formula; space group; case; method; result; observed
ErCoSi; Pnma; -; r2SCAN; formation energy per atom -0.72 eV per atom; -
FeYLiH6; F-43m; -; HSE06; calculated energy gap 3.97 eV; -
Ti5NbC6; C2/m; (131) surface; r2SCAN; E_surf 1.68 J m⁻²; -
CuBiTeSe; R3m; temperature: 300, bands: hse06, doping: 20; r2SCAN's bands fitted to HSE06's (with spin-orbit coupling); bandgap of the input band structure (HSE06 with spin-orbit coupling, negative if the bands overlap) 0.04 eV; -
AcP; P63/mmc; -; r2SCAN; bulk modulus B_0 68 GPa; -
Pd6PH2; Pmma; -; r2SCAN; V/N 12.2 Å3/atom; -
HgNO2; P21/c; -; HSE06; calculated lowest direct bandgap 3.37 eV; -
Tl11Nb3O12(TeO3); R3; -; r2SCAN with independent particles and HSE06's gap; "Abbe's number 14.7; spread of the absorption onset energy E_onset between polarisations 0.15 eV; independent-particle electronic dielectric constant 4.31; photovoltaic efficiency limit for an absorber thickness of 500 nm 1.5 %; abs. coeff. (589 nm) 0.00 per μm"; -
ReMoW2C4; Amm2; -; r2SCAN, with independent particles; "Im(ñ) of the film at 365 nm 2.41; film n at 365 nm 4.02"; -
AlLaBa3GeO8; Pc; temperature: 300; r2SCAN; "κ_lat along the highest-conductivity axis (T = 300 K, r²SCAN) 1.46 W/(m K); direction-averaged phonon thermal conductivity of the isotopically pure crystal at 300 K from the Boltzmann transport equation with r2SCAN 1.34 W/(m K); relative weight of four-phonon processes in the scattering of heat-conducting phonons at 300 K (r2SCAN Boltzmann transport) 9.9 %; κ-weighted median phonon MFP (r2SCAN, BTE, 300 K) 21.0 nm; κ_lat along the a axis at 300 K from the phonon Boltzmann equation in r2SCAN 1.25 W/(m K); κ_lat,b (300 K, BTE, r2SCAN) 1.46 W/(m K)"; -
Pb3Bi2Te6; Fddd; -; r2SCAN+rVV10; "density ρ 7.77 g/cm3; energy above the convex hull of competing phases 59 meV per atom; crystal binding energy relative to isolated atoms 3.01 eV per atom"; -
Sn2MgCaS4; R-3m; -; r2SCAN+rVV10; "frequency of the lowest Γ-point optical mode 41 cm-1; ω_max(Γ) with LO–TO splitting 324 cm-1; mean polar phonon frequency 67 cm-1"; -
ThAlGa3CaN6; P1; -; PBEsol; bulk modulus B_0 152 GPa; -
MgB2C2N2; P-3m1; -; r2SCAN; calculated energy gap 3.12 eV; -
InLuN2; R-3m; -; HSE06; calculated lowest direct bandgap 2.88 eV; -
Sc2GaAl5; P4/mmm; element: Ga; r2SCAN, harmonic; "r2SCAN frequency of the lowest optical mode at Γ (negative values denote imaginary frequencies) 136 cm-1; highest q = 0 phonon frequency from the analytic part of the r2SCAN dynamical matrix 346 cm-1; lowest wavenumber of the cell-doubling phonons calculated with r2SCAN (negative if imaginary) 82 cm-1; r2SCAN imaginary soft-mode frequency (most negative value, 0 if none) 0 cm-1; maximum phonon frequency (r2SCAN) 355 cm-1; average phonon frequency (r2SCAN) 234 cm-1"; -
β-ZrNBr; -; -; r2SCAN; formation energy per atom -1.91 eV per atom; -
SnPbS2; P21/c; temperature: 300; Boltzmann equation in r2SCAN+rVV10; "mean κ_lat at T = 300 K obtained by solving the phonon Boltzmann equation with r2SCAN force constants 1.30 W/(m K); worst-direction phonon thermal conductivity k_ph at 300 K (Boltzmann transport, r2SCAN) 0.82 W/(m K); max/min LTC anisotropy at 300 K (DFT-r2SCAN + BTE) 2.12; ⟨Γ/ω⟩ (phonon BTE, r2SCAN, 300 K) 3.63 %; relative coherence contribution to the lattice thermal conductivity at 300 K (BTE, r2SCAN) 11.91 %"; SnPbS2 (alloy, Pnma): thermal conductivity 0.4 W/(m K) (95% dense, 295 K, laser flash)
TlSb2O6(110) surface; P42/mnm; -; r2SCAN; work function φ 5.47 eV; -
AuCdCuSiTe4; I-4; -; HSE06+D3; formation energy per atom -0.16 eV per atom; -
Ba2CsI5; Cmcm; -; HSE06; V/N 56.1 Å3/atom; -
Sc7As5Te2(01-18) surface; R-3m; -; PBEsol; work function φ 3.20 eV; -
Zn2Ni11O13; Immm; -; Boltzmann equation in r2SCAN+U; average phonon linewidth-to-frequency ratio at 300 K from the Boltzmann transport equation with r2SCAN+U 1.87 %; -
Na2InAlTe4; Pc; -; r2SCAN+rVV10; net magnetization 0.00 μB/atom; -